DFT results

With MACE-MPA-0+D3(BJ) (machine-learned potential), we obtain for InGaAl2O6 (R3, #146) a ΔHf of -2.56 eV atom⁻¹. Calculations on Ge2SSe (Pmc21, #26) with PW91 yield a calculated band gap Eg of 0.96 eV. In the lab, Ge2SSe (alloy, Pnma) shows a band gap of 1.28 eV (optical absorption). With DFT (PBEsol), we obtain for HfTiO4 (I-4m2, #119) (-2.4% biaxial strain parallel to (001), zero out-of-plane strain) a lowest zone-centre optic mode frequency (negative when imaginary) of 77.03 1/cm. Calculations on Te (Pm-3m) (at 4 GPa) with DFT (PBEsol) yield an electronic density of states near the Fermi level (within about 0.4 eV) of 0.511 states/eV per atom. With DFT (PBE), we obtain for Fe4Au2Ge2Si5 (C2/m, #12) a V/N of 14.3 Å3/atom. Calculations on WCoSi4 (P4/mmm, #123) with DFT (PBE) (remark: without LO-TO splitting) yield a highest optical phonon frequency at Γ of 424 1/cm. Calculations on Ba2SrSn3O9 (P4/mmm, #123) with DFT (PBE) yield a calculated density of 6.666 g/cm³, a mean nearest-neighbor separation of 2.241 angstrom, a cell parameter a of 4.153 angstrom, a c lattice constant of 12.46 angstrom and a Sn-site bond length averaged over the 5 nearest neighbours of 2.073 angstrom. Calculations on NbCoCu (Imma, #74) with PET-OMat-S (machine-learned potential) yield a bulk modulus B of 179 GPa.